DFT results

r²SCAN+rVV10 predicts that Al2CS [P-3m1, #164] (temperature: 300) has a lattice thermal conductivity along [001] at 300 K obtained by solving the BTE with r2SCAN force constants of 3.80 W m-1 K-1.
r²SCAN gives Ag3Al [P63/mmc, #194] a cell volume per atom of 17 Å3/atom.
r²SCAN predicts that SrSc2Te4 [Pnma] has a bulk modulus K of 47 GPa.
r²SCAN, with independent particles predicts that TiVN2 [R-3m, #166] has a film extinction coefficient at 193 nm of 1.91, a film n at 193 nm of 2.27 and a film thickness required to reach an optical density of 3 at 193 nm of 54 nm.
Boltzmann equation in r²SCAN+U, with Ag's mass set to 27 gives Ag2CrO2 [P-3m1] (temperature: 300, mass of: Ag, mass: 27.0) (remark: without scattering by electrons or spins; metallic, and in good metals electrons carry most of the heat; the lattice part leaves out scattering by electrons, so may be too high) a b-axis κ_L at 300 K (r2SCAN+U, phonon BTE, one element's mass altered) of 18.16 W m-1 K-1 and a phonon thermal conductivity in the c direction at 300 K from the BTE with r2SCAN+U force constants and an artificial mass for one element of 5.22 W m-1 K-1.
r²SCAN gives Ca3Ag2Ge [P-3m1, #164] a second-highest principal plasma energy divided by the highest of 1, a fraction of incident solar radiation absorbed by a flat surface of 39 %, a visible light transmittance of a film 200 nm thick of 0.00 %, a plasmonic figure of merit −ε′/ε″ at 555 nm of 0.45, a R at 555 nm of 53 % and a reflectance contrast between polarisations at 555 nm of 6 points.
r²SCAN gives InGa2N3 [Cmc21, #36] a mass density of 6.48 g/cm³, an energy relative to competing phases of 12 meV atom⁻¹ and a cohesive energy of 4.18 eV atom⁻¹.
HSE gives LaGaTe2 [P21/m] a computed energy band gap of 1.5 eV.
r²SCAN predicts that Ca5Si3 [I4/mcm, #140] has a cell volume per atom of 27 Å3/atom. In experiments on it, the volume is 27.13 Å³/atom (diffraction).
perturbation theory (r²SCAN) gives NaCl-type barium polonide an ε_∞ used in AMSET of 6.1.
time-dependent r²SCAN predicts that BaMn2Ru4O11 [C2/c] has a main EELS peak energy (TDDFT) of 28.6 eV.
r²SCAN+rVV10 predicts that La3RuAg [Cmcm] has a cell volume per atom of 29 Å3/atom.
r²SCAN+rVV10 predicts that pyrochlore lanthanum cerate has a bulk modulus K of 144 GPa.
r²SCAN+rVV10 predicts that rock-salt thorium monoantimonide has an elastic shear modulus of 35 GPa and a tensile modulus of 92 GPa.
HSE gives strontium orthostannate (Sr2SnO4) [P42/ncm, #138] a computed energy band gap of 4.6 eV. Experiment gives Sr2SnO4 (Cmce) an optical gap of 4.6 eV (roughly, at an unstated temperature, by optical absorption).
r²SCAN+rVV10 predicts that the (001) surface of Nb3SeS3 [P21/m, #11] has a γ_surf of 0.9 J m-2.
r²SCAN gives LaRh6SiAs3 [P-6m2] a net magnetization of 0.0 μB/atom.
r²SCAN+rVV10 gives Ni7InAs2 [I4/mmm, #139] an E_form of -0.2 eV atom⁻¹.
r²SCAN+U gives CuMg4O2(AsO4)2 [P-1, #2] a cell volume per atom of 12 Å3/atom.
r²SCAN+rVV10 gives kesterite copper zinc silicon sulfide [I-4, #82] a net magnetization of 0.0 μB/atom.
r²SCAN, from the elastic constants predicts that CuPdSbS3 [P212121, #19] has a v_L (polycrystal) of 4.02 km/s, a S-wave velocity V_S of the polycrystalline aggregate of 2.11 km/s and an elastic Debye temperature of 256 K.
HSE gives CuCdAlS3 [C222, #21] (carriers: holes) a m_h* in the lightest direction (HSE06) of 1.61 m_0, a HSE06 hole effective mass along the heaviest direction of 2.43 m_0, an assured HSE06 hole DOS effective mass of 2.28 m_0, a HSE06 hole complexity factor of 2.2, an assured hole Fermi surface complexity factor (HSE06) of 1.6 and a HSE06 minimum direct VB1–VB2 splitting near the VBM of 0.03 eV.
r²SCAN predicts that Sc6WO12 [R-3, #148] has a cell volume per atom of 11 Å3/atom. Experiment gives Sc6WO12 (R-3) a volume of 11.64 Å³/atom (diffraction).
r²SCAN+rVV10 gives SrThBr6 [Pmma] a net magnetization of 0.0 μB/atom.